DFT results

Task: estimate the HSE06 hybrid DFT result for CuGa2AsSe2 (I-4m2).
Answer: calculated smallest valence-to-conduction band gap at the same k-point 0.950 eV

Q: What does HSE06 hybrid DFT give for KCN (Pmmn)?
A: The calculated smallest valence-to-conduction band gap at the same k-point is 7.134 eV.

Task: estimate the HISS result for Cl1 N3 Pb1 (P2$_1$/m, #11).
Answer: calculated smallest valence-to-conduction band gap at the same k-point 4.208 eV

Task: estimate the CAM-B3LYP result for AlBAs2 (R3m) (-2% uniaxial strain along [1-100]).
Answer: calculated smallest valence-to-conduction band gap at the same k-point 4.472 eV, ΔE vs. the undeformed cell 4.884 meV/atom and tension-positive uniaxial stress -3.544 GPa

Task: estimate the rVV10 result for S4 V1 Y1 (P$\bar{1}$, #2) (at 1 GPa).
Answer: calculated smallest valence-to-conduction band gap at the same k-point 1.321 eV

Q: What does DFT-LDA give for Bi2 S6 Sb1 Sc1 (P1, #1) (+2.4% uniaxial strain along [001])?
A: The calculated smallest valence-to-conduction band gap at the same k-point is 1.659 eV.

Q: What does HSE06 hybrid DFT give for Ga5P4Sb (Imm2)?
A: The calculated smallest valence-to-conduction band gap at the same k-point is 1.455 eV.

Task: estimate the BEEF-vdW result for Mg1 Mo1 N2 (P6$_3$/mmc, #194) (-1% uniaxial strain along [0001]).
Answer: calculated smallest valence-to-conduction band gap at the same k-point 1.592 eV

Q: What does HSE06 hybrid DFT give for LaPbSbO6 (P312) (at 20 GPa)?
A: The calculated smallest valence-to-conduction band gap at the same k-point is 4.314 eV.

Q: What does r2SCAN meta-GGA give for As4 Hg1 Sc4 Se1 (R3m, #160) (+1.5% uniaxial strain along [11-20])?
A: The calculated smallest valence-to-conduction band gap at the same k-point is 1.697 eV.

Q: What does HSE06 hybrid DFT give for SrAgO2 (C2/m) (+1.2% uniaxial strain along [001])?
A: The calculated smallest valence-to-conduction band gap at the same k-point is 1.702 eV.

Q: What does r2SCAN+SOC give for Cl6 Cs2 Li1 Sc1 (P$\bar{3}$m1, #164)?
A: The calculated smallest valence-to-conduction band gap at the same k-point is 4.407 eV.

Task: estimate the HSE06 hybrid DFT result for antiperovskite Ca$_3$SnO (Pm$\bar{3}$m, #221) (+1.5% biaxial strain in the (111) plane, other dimensions held).
Answer: calculated smallest valence-to-conduction band gap at the same k-point 0.431 eV, ΔE vs. the undeformed cell 4.719 meV/atom and mean biaxial stress (tension positive) 2.164 GPa

Task: estimate the r2SCAN+D3(BJ) result for N2 Sr1 Zn2 (P$\bar{3}$m1, #164).
Answer: calculated smallest valence-to-conduction band gap at the same k-point 0.938 eV
Measurements on it find a band gap of 1.6 eV (powder).

Q: What does HSE06 hybrid DFT give for Ge2Sb2O (Cmc21)?
A: The calculated smallest valence-to-conduction band gap at the same k-point is 0.684 eV.

Q: What does r2SCAN meta-GGA give for Mg2GeSiSb4 (I-4)?
A: The calculated smallest valence-to-conduction band gap at the same k-point is 1.004 eV.

Q: What does r2SCAN50 give for Mg3NBi (Pm-3m) (at 20 GPa)?
A: The calculated smallest valence-to-conduction band gap at the same k-point is 3.917 eV.

Q: What does HSE06 hybrid DFT give for C2 Cs1 Cu1 (P4$_2$/mmc, #131) (+1.5% uniaxial strain along [110], other dimensions held)?
A: The calculated smallest valence-to-conduction band gap at the same k-point is 2.919 eV.

Q: What does M08-SO give for Al2SnSe (I-42d)?
A: The calculated smallest valence-to-conduction band gap at the same k-point is 3.457 eV.

Q: What does DFT (PBEsol) give for delafossite CuInO2 (R-3m) (+1% uniaxial strain along [0001])?
A: The calculated smallest valence-to-conduction band gap at the same k-point is 0.727 eV.

Q: What does DFT (PBEsol) give for Ba1 Li1 P1 (P$\bar{6}$m2, #187)?
A: The calculated smallest valence-to-conduction band gap at the same k-point is 0.608 eV.

Task: estimate the AM05 result for Sc2 Se2 Te1 (Immm, #71) (+1.5% biaxial strain in the (100) plane, other dimensions held).
Answer: calculated smallest valence-to-conduction band gap at the same k-point 1.184 eV

Task: estimate the revM06 result for Ge2 Si3 Sn1 (I$\bar{4}$m2, #119) (-3.6% uniaxial strain along [001]).
Answer: calculated smallest valence-to-conduction band gap at the same k-point 1.614 eV

Task: estimate the revTPSS result for Al3 Bi2 Ga1 Sb2 (Fmm2, #42) (-3% uniaxial strain along [010]).
Answer: calculated smallest valence-to-conduction band gap at the same k-point 0.226 eV

Task: estimate the PBEsol+D3 result for Ag1 Cu1 Hg1 S4 Si1 (I$\bar{4}$, #82).
Answer: calculated smallest valence-to-conduction band gap at the same k-point 0.501 eV

Q: What does HSE06 hybrid DFT give for ordered AlAs$_{0.5}$P$_{0.5}$ (R3m, #160)?
A: The calculated smallest valence-to-conduction band gap at the same k-point is 3.002 eV.

Q: What does DD-r2SCANH give for H6 Ir1 Na1 Pb1 (P3m1, #156)?
A: The calculated smallest valence-to-conduction band gap at the same k-point is 3.813 eV.

Q: What does HSE06 hybrid DFT give for S1 Sn1 Te1 (I2$_1$2$_1$2$_1$, #24) (-2% uniaxial strain along [100])?
A: The calculated smallest valence-to-conduction band gap at the same k-point is 1.830 eV, the ΔE vs. the undeformed cell is 0.767 meV/atom and the tension-positive uniaxial stress is -0.335 GPa.

Task: estimate the HSE06 hybrid DFT result for Hf1 K2 O6 Te1 (Fm$\bar{3}$m, #225).
Answer: calculated smallest valence-to-conduction band gap at the same k-point 4.402 eV

Q: What does HSE06+D3 give for Ga2 S4 Te1 (C2/m, #12)?
A: The calculated smallest valence-to-conduction band gap at the same k-point is 2.401 eV.

Task: estimate the HISS result for Cl (Fmmm, #69) (at 2 GPa).
Answer: calculated smallest valence-to-conduction band gap at the same k-point 2.953 eV

Task: estimate the PBEsol+D3(BJ) result for 2H-SiC (P6$_3$mc, #186) (-0.8% uniaxial strain along [1-100]).
Answer: calculated smallest valence-to-conduction band gap at the same k-point 3.877 eV
Experiment gives unstrained SiC (cubic, F-43m) a smallest direct gap of 6.0 eV (300 K).